DFT results

At the DFT (r2SCAN) level, reidite-type hafnium orthosilicate shows a V/N of 9.6 Å3/atom. Measurements on HfSiO4 (I41/amd) find a volume of 10.73 Å³/atom (diffraction).